Computed values

Task: estimate the DFT-PBE result for TiMoN (I-4m2).
Answer: average volume per atom 12.1 Å^3/atom

Task: estimate the DFT-PBEsol result for In<sub>3</sub>GaP<sub>3</sub>Sb (Pm) ([010] axis strained uniaxially by +0.5%).
Answer: average volume per atom 26.2 Å^3/atom

Task: estimate the PET-OMAD-S (machine-learned potential) result for rock-salt TaC (-0.8% equibiaxial strain in (001)).
Answer: average volume per atom 10.8 Å^3/atom
In the lab, unstrained TaC (Fm-3m) shows a volume of 11.04 Å³/atom (diffraction).

Task: estimate the DFT-PBEsol result for Ni<sub>2</sub>PAs (P-6m2).
Answer: average volume per atom 13.0 Å^3/atom